DFT results

Compound & Space group & System & Method & Remark & Result & experimental value \\
\hline
Ba2OsInO6 & Fm-3m & - & PBEsol+U & not the ground state & largest atomic spin magnetic moment 1.962 μB & - \\
tetragonal AgAlSe2 (silver aluminum selenide) & P-4m2 & - & PBEsol & - & computed band-gap energy 0.67 eV & AgAlSe2 (chalcopyrite, I-42d): band gap = 2.55 eV \\
monoclinic Al4 As4 Ga1 In1 P2 & Cm & +2% biaxial strain in the (100) plane & PBEsol & - & softest optical mode frequency at q = 0 (negative if unstable) 66.20 cm-1 & - \\
tetragonal Cu2 Fe1 Pd1 & P4mm & +1% uniaxial strain along [100] & r2SCAN & - & V/N 12.7 A^3/atom & - \\
Sn2SSe2Te & P3m1 & - & rVV10 & - & softest optical mode frequency at q = 0 (negative if unstable) 23.53 cm-1 & - \\
monoclinic Ge2 La1 Zn2 & C2/m & - & MACE-MPA-0 (machine-learned potential) & - & V/N 20.2 A^3/atom & - \\
TiIrRhCu & F-43m & - & r2SCAN & - & heat of formation -0.55 eV atom⁻¹ & - \\
tetragonal Al1 Co1 Cu1 W1 & P4mm & - & WC & - & N(E) within ~0.2 eV of E_F 0.586 states/eV per atom; Fermi velocity averaged over the Fermi surface 3.431 10⁵ m/s & - \\
Sr2AlO3H & I4mm & - & r2SCAN & without LO-TO splitting & highest phonon wavenumber at q = 0 (without LO–TO splitting) 950 cm-1 & - \\
tetragonal Cd1 Fe1 Pt2 & P4/mmm & - & PBEsol & - & softest optical mode frequency at q = 0 (negative if unstable) 82.08 cm-1 & - \\
orthorhombic GeO2 (germanium dioxide) & Ibam & - & rigid-ion Morse (force field) & - & V/N 14.9 A^3/atom & GeO2 (P42/mnm): volume = 9.26 Å³/atom (diffraction) \\
hexagonal Al1 Au1 Hf1 & P6_3/mmc & - & HSE12 & - & computed band-gap energy 0.00 eV & - \\
orthorhombic Al5 As1 P4 & Imm2 & - & PBEsol & - & aggregate compressional wave velocity V_P 7.351 km s⁻¹; shear sound speed (polycrystalline) 4.097 km s⁻¹; Θ_D (elastic) 492.8 K & - \\
orthorhombic Mo2 Nb1 & Cmcm & at 2 GPa & r2SCAN & - & V/N 16.2 A^3/atom & - \\
tetragonal Ge1 Ti2 & I4/mmm & - & r2SCAN & - & ρ_0λ along c 13.50 10⁻¹⁶ Ω m²; energy difference ΔE with respect to the P-62m phase 41.56 meV atom⁻¹ & - \\
hexagonal Bi1 Cu1 Sr1 & P6_3/mmc & - & r2SCAN & - & lattice parameter a 4.631 angstrom; unit cell dimension c 8.947 angstrom; theoretical density 7.197 g cm⁻³; ⟨d_NN⟩ 2.945 angstrom & a = 4.62, c = 8.84 Å (single crystal, single-crystal X-ray photographs) \\